DFT results

Task: estimate the r2SCAN meta-GGA result for Ca2BN2H (R-3m) (remark: doubtful).
Answer: hole mass (harmonic mean over directions) 5.940 m_e

Q: What does DFT (PBEsol) give for hexagonal NbS (#187) (under biaxial strain of +1% in the (101̄0) plane)?
A: The calculated band gap is 0.00 eV.

In experiments on unstrained SiO2 (coesite, monoclinic, C2/c), the refractive index is 1.599 (at 589 nm). In experiments on unstrained SiO2 (α-quartz, P3121), the exciton binding energy is 0.6 eV (single crystal, approximate, absorption edge minus first exciton peak).
Task: estimate the HSE06+BSE result for coesite (SiO₂) (under biaxial strain of -0.5% in the (010) plane).
Answer: binding energy of the lowest direct exciton 1.018 eV and refractive index at 589 nm with excitons 1.648

Experiment gives unstrained Mg3N2 (Ia-3) a band gap of 2.8 eV.
Task: estimate the HSE12 result for hexagonal Mg₃N₂ (#194) (under biaxial strain of -1.5% in the (0001) plane).
Answer: calculated band gap 3.02 eV

Task: estimate the HSE06 hybrid DFT result for orthorhombic TaVSn (#74).
Answer: lowest optical phonon at the zone centre (negative if imaginary) 63.62 cm⁻¹

Q: What does PET-OMAD-S (machine-learned potential) give for tetragonal ordered AlAs₀.₅Sb₀.₅ (#115) (+2.4% (001) biaxial strain, out-of-plane dimension fixed) (remark: without LO-TO splitting)?
A: The top optical phonon is 332 cm⁻¹.

Task: estimate the HSE06+D3(BJ) result for monoclinic I₃BrCl₄ (#6).
Answer: calculated band gap 2.78 eV

Task: estimate the PBEsol+DMFT result for cubic TiNbZn₄ (#216).
Answer: largest lasting moment of a d shell in the paramagnet 0.449 μB, largest instantaneous moment of a d shell 1.857 μB and mass enhancement of the quasiparticles 1.297

Task: estimate the DFT (PBEsol) result for trigonal Pd₂In₃ (#164) (under biaxial strain of -1.6% in the (0001) plane).
Answer: volume 19.2 Å³ per atom

Task: estimate the MACE-MPA-0 (machine-learned potential) result for CdZnIn4O8 (R3m) (+1.6% biaxial strain in the (0001) plane, other dimensions held) (remark: without LO-TO splitting).
Answer: top optical phonon 564 cm⁻¹

Task: estimate the r2SCAN meta-GGA result for cubic AgSeF₆ (#225).
Answer: density of states within about 0.2 eV of the Fermi level 0.156 states/eV per atom

Q: What does r2SCAN meta-GGA give for tetragonal In₂BP₃ (#119) (uniaxially strained by -3% along [001])?
A: The energy relative to the unstrained cell is 6.657 meV/atom and the uniaxial stress, positive in tension is -3.312 GPa.

Q: What does r2SCAN meta-GGA give for orthorhombic ScSbO₄ (#65) (uniaxially strained by +0.8% along [010])?
A: The volume is 12.0 Å³ per atom.

Task: estimate the r2SCAN meta-GGA result for ZrNiSi2 (P4mm).
Answer: resistivity from phonons at 300 K (in the basal plane) 21.46 μΩ cm, resistivity from phonons at 300 K (along c) 36.25 μΩ cm, electron-phonon coupling constant λ 0.565 and electrons' mean free path at 300 K 6.800 nm

Q: What does TASK give for SrCP2 (R-3m)?
A: The calculated band gap is 1.61 eV.

Q: What does r2SCAN meta-GGA give for VInO2 (R-3m) (remark: without LO-TO splitting)?
A: The top optical phonon is 510 cm⁻¹.